Simulation summary

A $\mathrm{Co_{Ag}}$ center in chalcopyrite AgAlS$_{2}$ (1 in 8) was studied in MACE-MPA-0 (machine-learned potential), where its ΔE$_{sub}$ equals 0.84 eV. The (001) face of NaCl-type LiI (8.9 Å film) was studied in LAK, where its calculated bandgap equals 5.13 eV. Measurements on bulk LiI (Fm-3m) find an optical gap of 5.94 eV (lowest exciton peak). trigonal CdHgZn$_{2}$S$_{4}$ (P3m1) was studied in Stillinger-Weber (force field) (remark: without LO-TO splitting), where its ω$_{max}$(Γ) equals 449 1/cm. Within r2SCAN, triclinic CaMgGe$_{4}$O$_{10}$ (P1) is found to have a volume per atom of 11.0 Å³/atom. The (11$\bar{2}$0) face of hexagonal TaNbP$_{2}$ (P$\bar{6}$m2) (4.9 Å film) was studied in PBEsol, where its specific surface energy equals 2.62 J m⁻². Within PBE, the (010) face of orthorhombic Sn$_{2}$Si$_{3}$CGe$_{4}$ (Imm2) (6.0 Å film) is found to have a specific surface energy of 0.85 J m⁻². Within PET-OMat-S+D3(BJ) (machine-learned potential), a 2D sheet of rhombohedral ScSbSe$_{2}$Te (R3m) (1 layer) is found to have a cleavage energy E$_{cl}$ of 0.41 J m⁻². Within PBE+D3(BJ), a neutral $\mathrm{V_{Pt}}$ center (site 2 of 3) in trigonal Pt$_{3}$S$_{2}$Se$_{4}$ (P3m1) (36-atom cell) is found to have a N(E) within ~0.4 eV of E$_{F}$ of 0.315 states/eV per atom. A $\mathrm{Bi_{Cd}}$ center in rhombohedral CdSnS$_{3}$ (R$\bar{3}$) (1 in 6) was studied in SevenNet-0 (machine-learned potential), where its ΔE$_{sub}$ equals 0.38 eV. The (110) face of β′-MgAg (9.3 Å film) was studied in PBEsol+D3 (remark: doubtful: it includes the strain energy of another functional's geometry), where its specific surface energy equals 1.38 J m⁻². monoclinic FeCo$_{2}$NiB$_{2}$ (Cm) was studied in LDA, where its N(E) within ~0.4 eV of E$_{F}$ equals 0.967 states/eV per atom, its spin polarization ratio near the Fermi energy equals -47.90 % and its highest spin magnetic moment among all atomic sites equals 2.112 μB. Within rev-vdW-DF2, a neutral Nb vacancy in TiNbGe4 (Amm2) (30-atom cell) is found to have a N(E) within ~0.4 eV of E$_{F}$ of 0.401 states/eV per atom. Within rigid-ion Morse (force field), the (100) face of tetragonal GeSiO$_{4}$ (P$\bar{4}$2$_{1}$m) (8.7 Å film) is found to have a specific surface energy of 1.86 J m⁻². Within PBE, a thin film exposing the (101) face of CaCo$_{2}$As$_{2}$ (about 11 Å thick (on the ordered crystal's own axes), with Ge for the outermost As) is found to have a WF of 4.44 eV. Sb substituting for Se (site 3 of 3) in Cd2SeTe (P3m1) (1 in 9) was studied in r2SCAN, where its unit cell dimension a equals 4.506 Å, its c-axis lattice parameter equals 22.02 Å, its mean dopant–neighbour distance over the 4 closest atoms equals 2.767 Å and its volume change per atom equals 0.883 %. The (11$\bar{2}$0) face of trigonal Si$_{3}$GeSn$_{2}$ (P3m1) (8.4 Å film, hydrogen-capped) was studied in SevenNet-l3i5 (machine-learned potential), where its surface energy referenced to the bulk and molecular H$_{2}$ equals 0.367 J m⁻².